DFT results

orthorhombic Al<sub>7</sub>As<sub>5</sub>Sb<sub>2</sub> (Imm2, no. 44), Ge<sub>As</sub> (site 2 of 3), 10% Ge substitution
functional: DFT (r2SCAN)
lattice constant a: 4.060 angstrom
lattice constant b: 28.98 angstrom
lattice constant c: 5.873 angstrom
mean dopant-site bond length (CN = 4): 2.460 angstrom
relative variation of the volume per atom: 0.184 %

hexagonal Sr-Ag compound Sr<sub>7</sub>Ag<sub>3</sub> (P6<sub>3</sub>mc, no. 186)
functional: DFT (r2SCAN)
lattice constant a: 11.31 angstrom
lattice constant c: 7.351 angstrom

tetragonal iron oxide (Fe<sub>3</sub>O<sub>4</sub>) (I4<sub>1</sub>/amd, no. 141), Li<sub>Fe</sub> (4-fold site), 1 out of 12
functional: DFT (r2SCAN)
lattice constant a: 5.966 angstrom
lattice constant c: 8.446 angstrom
mean dopant-site bond length (CN = 4): 1.993 angstrom
relative variation of the volume per atom: -0.355 %

Sc3Pt4In (R-3m)
functional: DFT (r2SCAN)
lattice constant a: 4.625 angstrom
lattice constant c: 22.91 angstrom
mass density: 12.09 g/cm^3
nearest-neighbor distance averaged over all atoms: 2.767 angstrom
minimum distance between any two atoms: 2.704 angstrom

monoclinic C<sub>4</sub>N<sub>4</sub>TaZr<sub>7</sub> (Pm, no. 6), Hf<sub>Zr</sub> (site 3 of 7), 1 out of 21
functional: DFT (r2SCAN)
lattice constant a: 7.794 angstrom
lattice constant b: 3.212 angstrom
lattice constant c: 7.862 angstrom
mean dopant-site bond length (CN = 6): 2.294 angstrom
relative variation of the volume per atom: -0.140 %

Cd3Zn3S2Se4 (Pm), Br substituting for S (next to 2 Cd and 2 Zn), 1 in 4
functional: DFT (r2SCAN)
lattice constant a: 7.199 angstrom
lattice constant b: 4.131 angstrom
lattice constant c: 10.24 angstrom
mean dopant-site bond length (CN = 4): 2.755 angstrom
relative variation of the volume per atom: 3.525 %

Hf10MoGe5 (Amm2), far pair
functional: DFT (r2SCAN)
lattice constant a: 11.17 angstrom
lattice constant b: 13.85 angstrom
lattice constant c: 7.962 angstrom
minimum distance between the two molybdenum atoms: 5.585 angstrom

rhombohedral lanthanum aluminum nitride (La<sub>3</sub>AlN) (R-3m, no. 166)
functional: DFT (r2SCAN)
lattice constant a: 7.214 angstrom
lattice constant c: 8.827 angstrom

ilmenite-type zinc metasilicate, B substitutional on Zn, 1/8 substitution
functional: DFT (r2SCAN)
lattice constant a: 4.737 angstrom
lattice constant c: 14.20 angstrom
mean dopant-site bond length (CN = 3): 1.409 angstrom
relative variation of the volume per atom: 2.239 %

hexagonal GaTe (P63/mmc), Na substituting for Te, 1 in 16
functional: r²SCAN+D3(BJ)
lattice constant a: 4.039 angstrom
lattice constant c: 16.98 angstrom
mean dopant-site bond length (CN = 3): 3.169 angstrom
relative variation of the volume per atom: -1.540 %

ZrTa2Si2 (P4/mbm), Hf substituting for Zr, 1 in 6
functional: DFT (r2SCAN)
lattice constant a: 6.869 angstrom
lattice constant c: 3.485 angstrom
mean dopant-site bond length (CN = 4): 2.710 angstrom
relative variation of the volume per atom: -0.266 %

tetragonal Rh-Cu-In compound RhCu<sub>2</sub>In (P4/mmm, no. 123), Ag<sub>Rh</sub>, 1 out of 8
functional: DFT (r2SCAN)
lattice constant a: 3.827 angstrom
lattice constant c: 3.906 angstrom
mean dopant-site bond length (CN = 12): 2.764 angstrom
relative variation of the volume per atom: 0.842 %

tetragonal AgFSrTe (P4/nmm, no. 129)
functional: hybrid DFT (HSE06)
lattice constant a: 4.346 angstrom
lattice constant c: 9.703 angstrom
mass density: 6.199 g/cm^3
nearest-neighbor distance averaged over all atoms: 2.716 angstrom
minimum distance between any two atoms: 2.536 angstrom
expt.: a = 4.34 Å

tetragonal AgCu<sub>2</sub>SbTe<sub>4</sub> (I-42m, no. 121), I<sub>Te</sub>, 1 out of 20
functional: DFT (r2SCAN)
lattice constant a: 6.201 angstrom
lattice constant c: 12.37 angstrom
mean dopant-site bond length (CN = 4): 2.896 angstrom
relative variation of the volume per atom: 0.581 %

cubic silver bismuth antimonide (Ag<sub>4</sub>BiSb) (F-43m, no. 216)
functional: DFT (r2SCAN)
lattice constant a: 7.987 angstrom

Zn2SnSiN4 (Pmn21), Ge substituting for Si, 1 in 4
functional: DFT (r2SCAN)
lattice constant a: 6.383 angstrom
lattice constant b: 5.643 angstrom
lattice constant c: 5.276 angstrom
mean dopant-site bond length (CN = 4): 1.858 angstrom
relative variation of the volume per atom: 1.275 %

akimotoite (MgO<sub>3</sub>Si) (R-3, no. 148), Fe<sub>Si</sub>, 7.14% Fe substitution
functional: DFT (r2SCAN)
remark: doubtful: the run may have ended in a false, metastable or unconverged electronic or spin state
lattice constant a: 4.751 angstrom
lattice constant c: 13.57 angstrom
mean dopant-site bond length (CN = 6): 1.916 angstrom
relative variation of the volume per atom: 0.923 %

orthorhombic calcium tin oxide (CaSn<sub>2</sub>O<sub>4</sub>) (Imma, no. 74), Sb<sub>Sn</sub> (6-fold site), 1 out of 8
functional: DFT (r2SCAN)
lattice constant a: 6.253 angstrom
lattice constant b: 7.586 angstrom
lattice constant c: 9.130 angstrom
mean dopant-site bond length (CN = 6): 2.093 angstrom
relative variation of the volume per atom: 0.593 %

tetragonal As<sub>2</sub>La<sub>2</sub>O<sub>2</sub>RuZr (P-4m2, no. 115)
functional: DFT (r2SCAN)
lattice constant a: 4.064 angstrom
lattice constant c: 9.443 angstrom
mass density: 6.942 g/cm^3
nearest-neighbor distance averaged over all atoms: 2.510 angstrom
average distance from Zr to its 8 nearest neighbors: 2.761 angstrom

SSeTi, Cl<sub>S</sub> in a sheet, 1 out of 12
functional: DFT (PBEsol)
lattice constant a: 3.413 angstrom
geometric thickness (center to center of the outermost atoms): 3.023 angstrom
mean dopant-site bond length (CN = 3): 2.526 angstrom
areal strain based on area per atom: -0.117 %

SrBi2O6 (P-31m)
functional: DFT (r2SCAN)
lattice constant a: 5.586 angstrom
lattice constant c: 5.368 angstrom
expt.: a = 5.541, c = 5.34 Å (diffraction)

orthorhombic lanthanum iridium tin antimonide (La<sub>2</sub>Ir<sub>4</sub>Sn<sub>3</sub>Sb) (C222, no. 21), Gd<sub>La</sub>, 1 out of 6
functional: DFT (PBEsol)
lattice constant a: 6.326 angstrom
lattice constant b: 6.334 angstrom
lattice constant c: 10.68 angstrom
mean dopant-site bond length (CN = 16): 3.438 angstrom
relative variation of the volume per atom: -0.484 %

rhombohedral Ga<sub>2</sub>SSe (R3m, no. 160), P<sub>S</sub>, 1 out of 7
functional: r²SCAN+D3(BJ)
lattice constant a: 3.689 angstrom
lattice constant c: 23.11 angstrom
mean dopant-site bond length (CN = 3): 2.326 angstrom
relative variation of the volume per atom: -1.072 %

Pt4SSe5Te2 (P3m1), As substituting for Te (site 1 of 2), 1 in 6
functional: r²SCAN+D3(BJ)
lattice constant a: 3.788 angstrom
lattice constant c: 20.24 angstrom
mean dopant-site bond length (CN = 3): 2.479 angstrom
relative variation of the volume per atom: -1.396 %